First-principles data

Cr6SiW (Pm-3, No. 200) by HSEsol => atomic volume 11.7 A^3/atom
Al2CdO4 (P-42m, No. 111) by rSCAN => atomic volume 13.1 A^3/atom
SC16 AsGa, +0.8% equibiaxial strain in (001) by r2SCAN meta-GGA => atomic volume 21.3 A^3/atom [experimental value: unstrained AsGa (F-43m): volume = 22.59 Å³/atom (diffraction)]
C5H5Br2N (Pca21, No. 29), at p = 3 GPa by r²SCAN+rVV10 => atomic volume 11.2 A^3/atom [experimental value: C5H5Br2N (Pca21) at ambient pressure: volume = 13.59 Å³/atom (293 K, diffraction)]
CoGeMo (Pnma, No. 62) by GGA-PBEsol => atomic volume 13.1 A^3/atom
Sn3Bi4 (P-43m), at 2 GPa by GGA-PBEsol => atomic volume 34.6 A^3/atom
CH7Ga3O (P-1) by rVV10 => atomic volume 14.5 A^3/atom
GeSe2 (P41212) by vdW-DF3-opt1 => atomic volume 26.0 A^3/atom
AlGa7Se6Te2 (P3m1, No. 156) by r²SCAN+D3(BJ) => atomic volume 25.9 A^3/atom
Cd3Hg2S8Zn3 (P3m1, No. 156) by HSE06 hybrid DFT => atomic volume 23.5 A^3/atom
Ge3PbTe4 (R-3m, No. 166) by N12 => atomic volume 27.7 A^3/atom
MnP-type NiSi (Pnma) by GGA-PBEsol => atomic volume 11.8 A^3/atom [experimental value: volume = 12.10 Å³/atom (diffraction)]
Ge2MnO5 (P-1, No. 2) by MACE-MPA-0 (machine-learned potential) (remark: not the ground state) => atomic volume 11.2 A^3/atom
Ti3NbCoAl5 (P4mm) by GGA-PBEsol => atomic volume 15.0 A^3/atom
IrLi5O4 (C2/m, No. 12) by DFT-LDA => atomic volume 9.6 A^3/atom
GeO4Si (I-4, No. 82) by vdW-DF-cx => atomic volume 14.2 A^3/atom
As2Ba2Cd (Ibam, No. 72) by r2SCAN meta-GGA => atomic volume 32.9 A^3/atom [experimental value: As2Ba2Cd (Cmc21): volume = 32.18 Å³/atom (150 K, diffraction)]
VP4 (C2/c) by GGA-PBEsol => atomic volume 15.3 A^3/atom
Cr2NiS4 (Fd-3m, No. 227) by PET-OMat-S (machine-learned potential) => atomic volume 16.3 A^3/atom
O6SbY3 (R-3, No. 148) by r2SCAN meta-GGA => atomic volume 15.2 A^3/atom
AgCo3Ru (R3m, No. 160), at p = 8 GPa by r2SCAN meta-GGA => atomic volume 12.4 A^3/atom
C18H8N4Te2 (C2/m), at 1 GPa by HSE06+D3(BJ) => atomic volume 10.2 A^3/atom
Bi2Cu4InNi5 (Cm, No. 8) by MACE-MPA-0 (machine-learned potential) => atomic volume 14.4 A^3/atom
Cu7S5SeTe (R3m), at 6 GPa by PET-MAD-S 1.6 (machine-learned potential) => atomic volume 17.5 A^3/atom
NiSi2 (Pnnm, No. 58) by r2SCAN meta-GGA => atomic volume 13.4 A^3/atom [experimental value: NiSi2 (Fm-3m): volume = 13.17 Å³/atom (diffraction)]
WVS4 (Cmm2) by rev-vdW-DF2 => atomic volume 17.6 A^3/atom
Al5As3PSb (C2, No. 5), ordered, space group C2, 50% unlike pairs by PBEsol+D3(BJ) => atomic volume 22.9 A^3/atom
Mg2AgAl (P63/mmc) by MS-PBEl => atomic volume 19.5 A^3/atom
AsCoNi (P4/nmm, No. 129) by OFR2 => atomic volume 12.1 A^3/atom
MgMn2SeTe2 (Immm) by GGA-PBEsol (remark: not the ground state) => atomic volume 22.1 A^3/atom
Hf5In3 (Cmmm, No. 65) by HSE06 hybrid DFT => atomic volume 21.9 A^3/atom
CuMnS2 (P63/mmc) by MACE-MPA-0 (machine-learned potential) => atomic volume 16.7 A^3/atom